Calculations on Ba3CrS5 (space group P6_3/mcm, No. 193) with PBE yield a largest site-resolved magnetic moment of 2.55 μB, a magnetization of 0.00 T, an abs((N_↑ − N_↓)/(N_↑ + N_↓)) at EF of 0.0 % and an energetic preference for ferromagnetism over the lowest-lying alternative ordering of -78 meV per magnetic atom. Experiment gives Ba3CrS5 (hexagonal, dimerized face-sharing CrS6 chains, P-62c) an ordered moment of 1.03 μB (for Cr, 4 K, neutron powder diffraction). With r2SCAN, we obtain for Sr2CdUO6 (space group P21/c) a calculated Eg of 2.1 eV. With HSEsol, we obtain for AgAlGeTe4 (space group I-4, No. 82) a net magnetic moment μ of 0.0 Bohr magnetons per atom. With HSE06, we obtain for CaThO3 (space group R3c, No. 161) a net magnetic moment μ of 0.0 Bohr magnetons per atom. Calculations on MoHg2P2S2 (space group P3m1, No. 156) with r²SCAN+rVV10 yield a density of 7.04 g/cm³, a decomposition energy ΔEd (compound minus competing phases) of 33 meV per atom, an E_coh per atom of 3.36 eV atom⁻¹ and a D(EF) of 0.00 per eV per atom. With HSE06, we obtain for Cs2Pd3Te4 (space group Fmmm, No. 69) a calculated Eg of 1.2 eV. With r²SCAN+rVV10, we obtain for Mn2SbF (space group P4/mmm, No. 123) a largest site-resolved magnetic moment of 3.99 μB, a magnetization of 0.00 T, an abs((N_↑ − N_↓)/(N_↑ + N_↓)) at EF of 0.0 % and an energetic preference for ferromagnetism over the lowest-lying alternative ordering of -152.4 meV per magnetic atom. Calculations on PbI2 (space group Cm, No. 8) with PBE yield an E_f of -0.6 eV atom⁻¹. When PbI2 (CdI2 type, P-3m1) is measured, the formation enthalpy is -41.85 kcal/mol (298 K). With the Bethe-Salpeter equation (on r²SCAN's bands, from G0W0's gap), we obtain for Li3VO4 (space group Pmn21) (gap: G0W0) a calculated energy of the lowest optically active exciton (with Eg from G0W0) of 4.54 eV. With r2SCAN, we obtain for Mn2(SO4)3 (space group R-3, No. 148) a net magnetic moment μ of 0.0 Bohr magnetons per atom. With r²SCAN+U+rVV10, we obtain for Fe5O3Cl9 (space group Amm2, No. 38) a density of 3.18 g/cm³ and a decomposition energy ΔEd (compound minus competing phases) of 69 meV per atom. With r²SCAN+rVV10, we obtain for kesterite Cu2ZnSiSe4 a bulk modulus K of 75 GPa. Calculations on CsCuCl2 (space group R-3m, No. 166) with r²SCAN+rVV10 yield a V/N of 31 Å³ per atom. Calculations on U2O5 (space group Cmmm, No. 65) with r²SCAN+rVV10 yield a calculated smallest direct gap of 1.09 eV. With DD-RSH-CAM, we obtain for K2MgCl4 (space group I4/mmm) a calculated Eg of 8.7 eV. Calculations on KSiBO4 (space group Cm, No. 8) with HSE06 yield a V/N of 12 Å³ per atom.